Computed values

Within HSE06@PBE, a two-dimensional (2D) nanosheet of BiSbSeTe$_{2}$ (#6) (2L) is found to have a calculated bandgap energy of 0.63 eV.

Within DFT-HSE06, zinc-blende AlP is found to have a calculated bandgap energy of 2.35 eV. Measurements on it find a band gap of 2.45 eV (zincblende, 298 K, indirect).

Li$_{4}$AgAuF$_{10}$ (#38) was studied in HSEsol, where its calculated bandgap energy equals 1.92 eV.

Within DFT-PBE, the (100) face of Zn$_{5}$Se$_{4}$Te (#119) (8.3 Å thick layer) is found to have a calculated bandgap energy of 1.54 eV.

Ti$_{4}$HgPbC$_{2}$ (#187) was studied in DFT-r2SCAN, where its calculated bandgap energy equals 0.00 eV.

Within HSE03, WSeTe (#186) is found to have a calculated bandgap energy of 1.10 eV.

Within HSE06@PBE, the (110) face of HfMoN$_{2}$O$_{2}$ (#12) (7.5 Å thick layer) (remark: doubtful: the cells may differ in a second way, such as a distortion that only some of them made, so their differences needn't come from the stated change) is found to have a calculated bandgap energy of 3.21 eV.

NaLiCO$_{3}$ (#12) was studied in DFT-PBEsol, where its calculated bandgap energy equals 4.31 eV.

The (100) surface of CsAuO (Cmcm) (5.8 Å film) was studied in DFT-PBE, where its calculated bandgap energy equals 1.36 eV.

Ge$_{2}$SiN$_{4}$ (#11) was studied in HSE06@PBE, where its calculated bandgap energy equals 4.25 eV.

Within DFT (LDA), a two-dimensional (2D) nanosheet of AlN is found to have a calculated bandgap energy of 2.99 eV.

A two-dimensional (2D) nanosheet of WMoS$_{2}$Te$_{2}$ (#8) (2L) was studied in SCAN, where its calculated bandgap energy equals 1.27 eV.

The (100) face of ZrGeO$_{4}$ (#119) (7.7 Å thick layer) was studied in DFT-PBEsol, where its calculated bandgap energy equals 2.56 eV.

Within HSE06@PBE, the (001) face of HfOS (#198) (5.6 Å thick layer) is found to have a calculated bandgap energy of 3.76 eV.

A two-dimensional (2D) nanosheet of LiPO$_{2}$H$_{2}$ (#12) (1L nanosheet) was studied in HSE06@PBE, where its calculated bandgap energy equals 6.81 eV.

Within DFT (LDA), a two-dimensional (2D) nanosheet of Fe$_{2}$SSe (#99) (2L) (remark: doubtful) is found to have a calculated bandgap energy of 0.00 eV.

Within DFT-PBE, YScF$_{6}$ (#225) is found to have a calculated bandgap energy of 6.90 eV.

Within rev-vdW-DF2, the (10-10) face of SnGe (#186) (H-capped slab of thickness 3.7 Å) is found to have a calculated bandgap energy of 1.32 eV.

The (110) surface of CoCu2Ti (P4mm) (4.3 Å film) was studied in DFT-r2SCAN, where its calculated bandgap energy equals 0.00 eV.

Within DFT (LDA), the (101) surface of TlInSe2 (I4/mcm) (7.6 Å film) is found to have a calculated bandgap energy of 1.12 eV. As measured, bulk TlInSe2 (I4/mcm) has a band gap of 1.1 eV.

The (11-20) face of SrGe$_{2}$ (#164) (10.5 Å thick layer) was studied in DFT-PBE, where its calculated bandgap energy equals 0.00 eV.

Within HSE06@PBE, WSSe (#164) is found to have a calculated bandgap energy of 0.69 eV. In the lab, WSSe (P3m1) shows an optical gap of 1.9 eV (film, 1 layer, 0 K, photoluminescence).

The (11-20) face of MoTiC$_{2}$ (#187) (3.6 Å thick layer) was studied in DFT-r2SCAN, where its calculated bandgap energy equals 0.00 eV.

Within HSE03, K$_{2}$AlInTe$_{4}$ (#121) is found to have a calculated bandgap energy of 1.85 eV.

The (100) face of HgGeSe$_{2}$ (#31) (7.8 Å thick layer) was studied in DFT-HSE06 (remark: doubtful), where its calculated bandgap energy equals 0.78 eV.

Within DFT-PBEsol, YIn$_{3}$N$_{4}$ (#166) is found to have a calculated bandgap energy of 0.68 eV.

Within r2SCAN+D4, the (010) face of BiSb$_{3}$Se$_{2}$Te$_{4}$ (#8) (8.4 Å thick layer) is found to have a calculated bandgap energy of 0.92 eV.

Within GLLB-SC, zinc-blende SiGe is found to have a calculated bandgap energy of 0.95 eV. In the lab, Si0.5Ge0.5 (alloy, amorphous) shows an optical gap of 1.45 eV (film, hydrogenated a-Si,Ge:H, about 50 at.% Ge, glow discharge, Tauc plot).

The (110) face of IrPt$_{3}$ (#123) (4.0 Å thick layer) was studied in optB88-vdW, where its calculated bandgap energy equals 0.00 eV.

Within HSE06@PBE, the (11-20) face of alpha-GeTe (16.9 Å thick layer) is found to have a calculated bandgap energy of 1.00 eV. In experiments on bulk GeTe (distorted rock salt, R3m), the band gap is 0.6 eV.

Within DFT-PBEsol, a two-dimensional (2D) nanosheet of Sn$_{4}$S$_{4}$Te$_{3}$Se is found to have a calculated bandgap energy of 0.00 eV.

The (110) face of Na$_{3}$Cu$_{2}$F$_{5}$ (#139) (7.1 Å thick layer) was studied in DFT-PBEsol, where its calculated bandgap energy equals 0.57 eV.